{"formula": "Sn2CGe", "sg": "Pm", "case": "at 3 GPa", "xc": "PBEsol", "lattice constant a [Å]": 6.173, "lattice constant b [Å]": 2.773, "lattice constant c [Å]": 8.726, "density [g/cm³]": 7.260, "mean distance to the nearest neighbour [Å]": 2.198, "shortest distance from Ge to its first shell of neighbours [Å]": 2.063}
{"formula": "MnS₂", "sg": "Pnnm, #58", "case": "under uniaxial strain of +0.75% in the [100] direction", "measured": "unstrained MnS2 (hauerite, Pa-3): density = 3.46 g/cm³ (specific gravity)", "xc": "PBEsol", "lattice constant a [Å]": 4.660, "lattice constant b [Å]": 5.478, "lattice constant c [Å]": 3.177, "density [g/cm³]": 4.876, "mean distance to the nearest neighbour [Å]": 2.209, "shortest distance from S to its first shell of neighbours [Å]": 2.209}
{"formula": "HgZnS2", "sg": "P3m1", "case": "+3% uniaxial strain along [11-20]", "xc": "PBEsol", "lattice constant a [Å]": 3.937, "lattice constant c [Å]": 6.538, "density [g/cm³]": 6.115, "mean distance to the nearest neighbour [Å]": 2.379, "shortest distance from Zn to its first shell of neighbours [Å]": 2.314, "longest distance from Zn to its first shell of neighbours [Å]": 2.406}
{"formula": "RbAs", "sg": "P2₁2₁2₁, #19", "case": "under 3 GPa", "measured": "RbAs (P212121): a = 6.581, b = 6.916, c = 12.047 Å (diffraction, on the paper's own axes)", "xc": "PBEsol", "lattice constant a [Å]": 6.346, "lattice constant b [Å]": 6.574, "lattice constant c [Å]": 11.44, "density [g/cm³]": 4.466, "mean distance to the nearest neighbour [Å]": 2.864, "mean distance from the Rb site to its first shell of neighbours [Å]": 3.387}
{"formula": "Hf₂Ti₃CN₄", "sg": "C2/m, #12", "case": "+3% biaxial strain parallel to (100)", "xc": "LDA", "lattice constant a [Å]": 9.719, "lattice constant b [Å]": 4.451, "lattice constant c [Å]": 7.037, "density [g/cm³]": 8.892, "mean distance to the nearest neighbour [Å]": 2.128, "shortest distance from N to its first shell of neighbours [Å]": 2.080}
{"formula": "WSiC₂", "sg": "P3m1, #156", "case": "-3.6% biaxial strain parallel to (0001)", "xc": "PBEsol", "lattice constant a [Å]": 2.977, "lattice constant c [Å]": 5.693, "density [g/cm³]": 8.970, "mean distance to the nearest neighbour [Å]": 1.900, "shortest distance from Si to its first shell of neighbours [Å]": 1.828, "longest distance from Si to its first shell of neighbours [Å]": 1.924}
{"formula": "Pt₆GaPb", "sg": "P4/mmm, #123", "xc": "r²SCAN", "lattice constant a [Å]": 4.007, "lattice constant c [Å]": 8.023, "density [g/cm³]": 18.65, "mean distance to the nearest neighbour [Å]": 2.761, "shortest distance from Pb to its first shell of neighbours [Å]": 2.834, "longest distance from Pb to its first shell of neighbours [Å]": 2.937}
{"formula": "WMoSe₃Te", "sg": "P3m1, #156", "xc": "rev-vdW-DF2", "lattice constant a [Å]": 3.359, "lattice constant c [Å]": 26.64, "density [g/cm³]": 8.220, "mean distance to the nearest neighbour [Å]": 2.579}